Calculated properties

## hexagonal MnWP2 (P-6m2, hexagonal), under 3 GPa pressure
MACE-MPA-0 (machine-learned potential) results
V/N: 13.0 Å³ per atom

## hexagonal AcN (P63mc, hexagonal), (0001) biaxial strain, ε = -0.75%
TPSS results
V/N: 24.9 Å³ per atom

## tetragonal SnF2 (P41212, tetragonal), (110) biaxial strain, ε = +1%
CHGNet 0.3.0 (machine-learned potential) results
V/N: 19.0 Å³ per atom
experiment: unstrained SnF2 (P212121): volume = 18.11 Å³/atom (diffraction)

## monoclinic NiAl2 (P21/m, monoclinic)
DFT (PBE) results
V/N: 13.7 Å³ per atom

## tetragonal K4PtNiH4 (P4/mmm, tetragonal), uniaxial strain ε = -3% along [110]
DFT (PBE) results
V/N: 20.3 Å³ per atom

## orthorhombic HfSi (Cmmm, orthorhombic)
DFT-LDA results
V/N: 16.5 Å³ per atom
experiment: HfSi (Pnma): volume = 16.97 Å³/atom (diffraction)

## Ba2ZnTeO6 (Fm-3m), +2% biaxial strain in the (001) plane
r2SCAN meta-GGA results
V/N: 13.7 Å³ per atom

## SnGeN2 (I-42d), at 6 GPa
PET-OMat-S (machine-learned potential) results
V/N: 14.0 Å³ per atom

## A15 V3Pt (Pm-3n, cubic), uniaxial strain ε = +1% along [001]
DFT (PBE) results
V/N: 14.0 Å³ per atom
experiment: unstrained V3Pt (Pm-3n): volume = 13.89 Å³/atom (diffraction)

## monoclinic V3Ag4ZnO8 (C2/m, monoclinic)
PBE+U results
V/N: 12.9 Å³ per atom

## cubic Pa3Sb4 (I-43d, cubic)
MACE-MPA-0 (machine-learned potential) results
V/N: 27.0 Å³ per atom

## hexagonal AuCuGa2O4 (P-6m2, hexagonal)
r2SCAN meta-GGA results
V/N: 11.5 Å³ per atom